Calculated properties

SrCaPd₂Al₄Si₂ (C2), biaxial ε_∥ = -1.2%, (100) plane by PET-OMat-S (machine-learned potential) -> volume 19.0 Å³ per atom
In2Sc3GaN6 (Pm) by GGA-PBEsol -> energy of formation -0.98 eV per atom
CuCo3Al2 (P4/mmm) by r2SCAN meta-GGA (remark: doubtful: it relaxed to a cell whose proportions differ from the given one's by over 8%) -> density of states within about 0.2 eV of the Fermi level 0.367 states/eV per atom, spin polarisation near the Fermi level -8.96 %, shear modulus (Hill average) 95.00 GPa, Young's modulus (Hill average) 238.5 GPa, elastic constant C11 287.4 GPa, elastic constant C12 88.64 GPa
HgCr2O4 (I41/amd), -3% biaxial strain in the (100) plane by evGW0@r2SCAN -> computed band gap 1.78 eV
corundum-type Ti₂O₃ (R-3c), +1.5% uniaxial strain parallel to [1-100] by PET-OMat-S (machine-learned potential) -> volume 10.6 Å³ per atom [experiment: unstrained Ti2O3 (R-3c): volume 10.53 Å³/atom (diffraction)]
PdAu₂AgIn₂ (R3m) by PBEsol+DMFT -> largest lasting moment of a d shell in the paramagnet 0.000 μB, largest instantaneous moment of a d shell 0.647 μB, mass enhancement of the quasiparticles 1.007
InAl₄PSb₄ (I-4) by mBJ -> mean electron mass 0.32 electron masses
GaAlS₂ (I4/mcm) by MACE-MPA-0 (machine-learned potential) -> lowest optical phonon at the zone centre (negative if imaginary) -94.25 cm⁻¹
Nb3MoC4 (R-3m) by PET-MAD-S 1.6 (machine-learned potential) (remark: without LO-TO splitting) -> top optical phonon 572 cm⁻¹
Hf₂Pt₃Cu₃ (Pmmm), under an applied pressure of 6 GPa by MS1 -> density of states within about 0.2 eV of the Fermi level 0.669 states/eV per atom
Ga₃AlP₂As₂ (Fmm2), biaxial ε_∥ = +0.5%, (100) plane by MS2 -> computed smallest direct gap 1.728 eV
TaW₆Nb (P4/mmm) by PET-OMat-S (machine-learned potential) -> elastic constant C44 98.19 GPa, Poisson's ratio (Hill average) 0.322, longitudinal speed of sound in a polycrystal 4.875 km/s, transverse speed of sound in a polycrystal 2.497 km/s, elastic Debye temperature 326.4 K
PtNb₂S₆ (P-1), P-1 ordered phase by BEEF-vdW -> density of states within about 0.4 eV of the Fermi level 0.392 states/eV per atom
MgNiC₂ (P4/nmm) by GGA-PBEsol -> volume 10.2 Å³ per atom
Rh3Ir (P63/mmc), on the lattice of Rh3Co by r2SCAN meta-GGA -> density of states within about 0.2 eV of the Fermi level 1.302 states/eV per atom
CsAgRuCl₆ (P312) by HLE17 (remark: doubtful: the cells may be in different spin or electronic states, so their differences needn't come from the stated change) -> largest spin moment on one atom 1.494 μB
TaCr₆Ge₆ (P6/mmm) by PET-OMat-S (machine-learned potential) -> shear modulus (Hill average) 100.0 GPa, Young's modulus (Hill average) 250.9 GPa, elastic constant C11 296.5 GPa, elastic constant C12 116.7 GPa, elastic constant C13 91.57 GPa, elastic constant C33 339.3 GPa
CdHg₃Zn₄Se₈ (P3m1) by Stillinger-Weber (force field) -> elastic constant C44 19.34 GPa, Poisson's ratio (Hill average) 0.319, longitudinal speed of sound in a polycrystal 3.732 km/s, transverse speed of sound in a polycrystal 1.925 km/s, elastic Debye temperature 218.7 K
Na₂TaNbO₆ (Imm2) by mBEEF (remark: doubtful) -> hole mass (harmonic mean over directions) 1.694 m_e
Cs₂Ag₂NiPdSe₄ (Pmm2) by r2SCAN+rVV10 -> volume 27.4 Å³ per atom
Pb₃HgTe₄ (R-3m) by PET-MAD-S 1.6 (machine-learned potential) (remark: without LO-TO splitting) -> top optical phonon 114 cm⁻¹
V₄MnRu (P4/mmm), under +4.5% shear between [100] and [001] by PET-MAD-S 1.6 (machine-learned potential) -> energy relative to the unstrained cell 6.421 meV/atom, shear stress 3.637 GPa
Ti₃VN₂ (Imma) by optB88-vdW -> density of states within about 0.4 eV of the Fermi level 0.601 states/eV per atom
CdAg₃ (P6₃/mmc), biaxial ε_∥ = +0.75%, (0001) plane by r2SCAN meta-GGA -> density of states within about 0.2 eV of the Fermi level 0.249 states/eV per atom, energy relative to the unstrained cell 0.514 meV/atom, mean in-plane stress, positive in tension 0.923 GPa
Pb₃Hg₅S₇Se (P3m1) by r2SCAN meta-GGA -> computed smallest direct gap 0.160 eV
Lu₂AsTe (P-3m1) by PET-OMAD-S (machine-learned potential) -> shear modulus (Hill average) 26.21 GPa, Young's modulus (Hill average) 68.64 GPa, highest zone-centre vibration of the computed cell 189.3 cm⁻¹, energy relative to the P63/mmc order 62.73 meV/atom, Poisson's ratio (Hill average) 0.309, longitudinal speed of sound in a polycrystal 3.216 km/s
Ag₅PdAl₉ (R3), biaxial ε_∥ = +2.4%, (10-10) plane by r2SCAN meta-GGA -> volume 17.7 Å³ per atom
GeC (P3m1), under an applied pressure of 5 GPa by r2SCAN meta-GGA (remark: without LO-TO splitting) -> top optical phonon 807 cm⁻¹
PdNi₆In₃Sn₂ (P-3m1) by SevenNet-l3i5 (machine-learned potential) -> energy of formation -0.14 eV per atom
RePd₆Au₂ (C2/m) by PET-OMat-S (machine-learned potential) -> volume 15.7 Å³ per atom
ilmenite CdSnO3 (R-3), +1.2% uniaxial strain along [1-100] by r2SCAN+D3(BJ)-ATM (remark: doubtful) -> hole mass (harmonic mean over directions) 2.834 m_e
Cu₆TaVTe₈ (P-4m2), biaxial ε_∥ = +1%, (110) plane by HSE06 hybrid DFT -> lattice constant a 8.494 Å, lattice constant c 6.048 Å, density 6.218 g/cm³, mean distance to the nearest neighbour 2.580 Å, shortest distance from Ta to its first shell of neighbours 2.638 Å, longest distance from Ta to its first shell of neighbours 3.024 Å